YCuOS (space group Pmmn) was studied in r²SCAN, where its modulus of rigidity equals 23.7 GPa, its Young's modulus equals 66.1 GPa, its ν equals 0.39, its calculated density equals 4.86 g/cm³, its hydrostatic bulk modulus equals 104 GPa and its AU equals 17.

C7H14AgF3O3S4Si (space group P21) was studied in r²SCAN+rVV10, where its modulus of rigidity equals 6.1 GPa, its Young's modulus equals 15.6 GPa, its ν equals 0.27, its calculated density equals 2.09 g/cm³, its hydrostatic bulk modulus equals 11.0 GPa and its AU equals 0.37.

Within r²SCAN, UTeO6 (space group P21/c) is found to have a modulus of rigidity of 59.6 GPa, a Young's modulus of 123 GPa, a ν of 0.04, a calculated density of 6.52 g/cm³, a hydrostatic bulk modulus of 42.3 GPa and an AU of 2.4.

cuprostibite (Cu2Sb) was studied in r²SCAN, where its modulus of rigidity equals 40.2 GPa, its Young's modulus equals 107 GPa, its ν equals 0.33, its calculated density equals 8.53 g/cm³, its hydrostatic bulk modulus equals 101 GPa and its AU equals 0.16. When it is measured, the Young's modulus is 101 GPa (intermetallic grain in 70Bi-20Sb-10Cu solder, nanoindentation) and the density is 8.339 g/cm³.

LaRh2GeBi (space group P4/nmm) was studied in r²SCAN, where its modulus of rigidity equals 36.4 GPa, its Young's modulus equals 99.0 GPa, its ν equals 0.36, its calculated density equals 9.89 g/cm³, its hydrostatic bulk modulus equals 118 GPa and its AU equals 0.57.

eta-MgZn2 (space group P63/mmc) was studied in r²SCAN, where its modulus of rigidity equals 42.4 GPa, its Young's modulus equals 107 GPa, its ν equals 0.26, its calculated density equals 5.36 g/cm³, its hydrostatic bulk modulus equals 75.6 GPa and its AU equals 0.16. Experimentally, it has a shear modulus of 32.6 GPa (single crystal, Hill average of measured single-crystal elastic constants), a Young's modulus of 68.65 GPa (hexagonal Laves, polycrystal), a Poisson's ratio of 0.27 (single crystal, from measured single-crystal elastic constants) and a bulk modulus of 60.2 GPa (single crystal, Hill average of measured single-crystal elastic constants). Experimentally, MgZn2 (η', distorted Ni2In (B8_2) type, P21/m) has a density of 4.34 g/cm³ (density from lattice constants, precipitate in Al-Zn-Mg alloy, electron diffraction).

Within r²SCAN+rVV10, FrCl (space group Pm-3m) is found to have a modulus of rigidity of 12.5 GPa, a Young's modulus of 31.2 GPa, a ν of 0.25, a calculated density of 5.91 g/cm³, a hydrostatic bulk modulus of 20.9 GPa and an AU of 0.05.

SmNi2Ge2 (space group I4/mmm) was studied in r²SCAN, where its modulus of rigidity equals 55.5 GPa, its Young's modulus equals 145 GPa, its ν equals 0.31, its calculated density equals 8.41 g/cm³, its hydrostatic bulk modulus equals 126 GPa and its AU equals 0.20.

tetragonal Pd6ZnIn (space group P4/mmm, no. 123) was studied in r²SCAN, where its modulus of rigidity equals 28.5 GPa, its Young's modulus equals 80.7 GPa, its ν equals 0.42, its calculated density equals 11.1 g/cm³, its hydrostatic bulk modulus equals 166 GPa and its AU equals 6.1.

Within r²SCAN, rhombohedral La2Rh (space group R-3m, no. 166) is found to have a modulus of rigidity of 13.2 GPa, a Young's modulus of 33.9 GPa, a ν of 0.29, a calculated density of 6.55 g/cm³, a hydrostatic bulk modulus of 19.9 GPa and an AU of 2.3.

Within r²SCAN+rVV10, triclinic C17H21N (space group P-1, no. 2) is found to have a modulus of rigidity of 4.7 GPa, a Young's modulus of 12.3 GPa, a ν of 0.31, a calculated density of 1.25 g/cm³, a hydrostatic bulk modulus of 10.5 GPa and an AU of 4.3.

hexagonal ZnS (space group P63mc, no. 186) was studied in r²SCAN, where its modulus of rigidity equals 35.8 GPa, its Young's modulus equals 93.2 GPa, its ν equals 0.30, its calculated density equals 4.13 g/cm³, its hydrostatic bulk modulus equals 78.5 GPa and its AU equals 0.16. Experimentally, ZnS (F-43m) has a Young's modulus of 73.8 GPa (multispectral grade, hot isostatically pressed). Experimentally, ZnS (cubic, F-43m) has a shear modulus of 33 GPa (polycrystal, 293 K, isotropic average from single-crystal data). Experimentally, ZnS (phase not stated) has a bulk modulus of 77.6 GPa. Experimentally, ZnS (sphalerite, F-43m) has a Poisson's ratio of 0.31 (isotropic polycrystal average). Experimentally, ZnS (wurtzite, P63mc) has a density of 4.09 g/cm³ (natural mineral).

rhombohedral Cu3TaTeS3 (space group R3m, no. 160) was studied in r²SCAN, where its modulus of rigidity equals 27.2 GPa, its Young's modulus equals 67.1 GPa, its ν equals 0.23, its calculated density equals 5.61 g/cm³, its hydrostatic bulk modulus equals 41.9 GPa and its AU equals 0.28.

Within r²SCAN, tetragonal Ba2Pd3AuGe4 (space group P-4m2, no. 115) is found to have a modulus of rigidity of 28.3 GPa, a Young's modulus of 75.9 GPa, a ν of 0.34, a calculated density of 8.36 g/cm³, a hydrostatic bulk modulus of 79.1 GPa and an AU of 0.87.

Within r²SCAN, rhombohedral ordered CuTe0.5Se0.5 (space group R3m, no. 160) is found to have a modulus of rigidity of 8.7 GPa, a Young's modulus of 25.0 GPa, a ν of 0.44, a calculated density of 6.19 g/cm³, a hydrostatic bulk modulus of 68.4 GPa and an AU of 2.6.

Within r²SCAN+rVV10, monoclinic ordered Hf0.5Zr0.5S3 (space group Pm, no. 6) is found to have a modulus of rigidity of 27.2 GPa, a Young's modulus of 67.6 GPa, a ν of 0.24, a calculated density of 4.64 g/cm³, a hydrostatic bulk modulus of 38.7 GPa and an AU of 2.3.